Simulation summary

Compound  Symmetry  Case  Functional  Remark  ω_max(Γ) [1/cm]  experiment
VSeCl  C2/m  -  r2SCAN+D3(BJ)  doubtful: it relaxed to a cell whose proportions differ from the given one's by over 8%; without LO-TO splitting  346  -
Al2PtMo  P4/mmm  constrained to the MoCuAl2 lattice  DFT-r2SCAN  doubtful: differences from other cells or methods may come from unequal k-meshes, smearings or other settings; without LO-TO splitting  384  -
cubic TiS2  Fd-3m  -1.5% biaxial strain parallel to (110)  GFN1-xTB (tight binding)  without LO-TO splitting  341  -
W2SiGe  P2/m  -  DFT-HSE06  without LO-TO splitting  379  -
MgPbSeS  I41md  on the lattice of MgCdSeS  DFT-PBEsol  without LO-TO splitting  330  -
β-Co2P2O7  -  -  DFT-r2SCAN  without LO-TO splitting  1152  -
CdCu2SiSTe2Se  Cm  strained +2.4% in shear between [100] and [010]  DFT-r2SCAN  without LO-TO splitting  435  -
AlInPSb  R3m  +2.4% [1-100] uniaxial strain  DFT-r2SCAN  without LO-TO splitting  424  -
In2MgSe4  I422  -  r2SCAN+D3(BJ)  without LO-TO splitting  258  -
Zn7S4Te3  R3m  -  PET-OMat-S (machine-learned potential)  without LO-TO splitting  314  -
Cu3Au-type Pt3Cr  -  +1.5% (001) biaxial strain, out-of-plane dimension fixed  DFT-HSE06  without LO-TO splitting  190  -
NiAs-type AlAs  P6_3/mmc  +1% [0001] uniaxial strain  AM05  without LO-TO splitting  378  unstrained AlAs (zinc blende, F-43m): highest zone-centre phonon 363 cm⁻¹ (Raman)
Ba2CuSe3  Immm  -  HISS  without LO-TO splitting  232  -
AgLaLi2I6  P-3m1  -  PET-MAD-S 1.6 (machine-learned potential)  without LO-TO splitting  312  -
In6ZrSc  P4/mmm  -  PET-MAD-S 1.6 (machine-learned potential)  without LO-TO splitting  178  -
InRh2Sc  Fm-3m  -  DFT (LDA)  without LO-TO splitting  239  -
1T-NbSe2  P-3m1  strained +5.4% in shear between [11-20] and [0001]  BEEF-vdW  without LO-TO splitting  297  -
Sr2AgBr5  C2/c  -  DFT-r2SCAN  without LO-TO splitting  147  -
RhMn2B2  Cmmm  -  DFT-r2SCAN  without LO-TO splitting  788  -
PbCsBr3  R-3c  -  DFT (LDA)  without LO-TO splitting  169  -
In3CuAs2S2  P-4m2  -  DFT-r2SCAN  without LO-TO splitting  296  -
NbRb2SeBr3F2  Fmm2  -  DFT-HSE06  without LO-TO splitting  625  -
AlNiP  P-6m2  on the lattice of MgNiP  DFT-r2SCAN  without LO-TO splitting  399  -
Sc2PbS4  R-3m  -  rev-vdW-DF2  without LO-TO splitting  337  -